Calculated properties

Q: What does PBEsol give for CaV2O5 [#59] (remark: not the ground state)?
A: The V/N is 12.4 Å3/atom.

Q: What does PET-OMat-S (machine-learned potential) give for ReFe6Ge6 [#191]?
A: The V/N is 13.4 Å3/atom.

Q: What does r2SCAN give for Cu2C3S3 [#2]?
A: The V/N is 14.7 Å3/atom.

Task: estimate the PBEsol result for Cd3SnS3Te [#38].
Answer: V/N 22.5 Å3/atom

Task: estimate the r2SCAN result for Ba2Ru3O8 [#12] ((001) biaxial strain, ε = -3.6%).
Answer: V/N 14.3 Å3/atom

Task: estimate the HSE06 result for thallium nitrite [#152].
Answer: V/N 17.5 Å3/atom

Task: estimate the non-SCC DFTB (tight binding) result for silica [#19] ((010) biaxial strain, ε = -1%).
Answer: V/N 13.3 Å3/atom
Measurements on unstrained SiO2 (P3221) find a volume of 12.58 Å³/atom (298 K, diffraction).

Q: What does SevenNet-0 (machine-learned potential) give for Mg2GeSe4 [#227]?
A: The V/N is 24.0 Å3/atom.

Task: estimate the PBEsol result for NaS [Cmce].
Answer: V/N 21.9 Å3/atom
Measurements on NaS (R-3m) find a volume of 26.23 Å³/atom (diffraction).

Q: What does r2SCAN+D3(BJ) give for silicon disulfide [#12]?
A: The V/N is 17.0 Å3/atom.
As measured, SiS2 (I-42d) has a volume of 21.34 Å³/atom (diffraction).

Q: What does PET-OMat-S (machine-learned potential) give for Ta4W5 [#12]?
A: The V/N is 17.0 Å3/atom.

Task: estimate the PBEsol result for CrCo2Ge [#123] ((110) biaxial strain, ε = -0.8%).
Answer: V/N 11.4 Å3/atom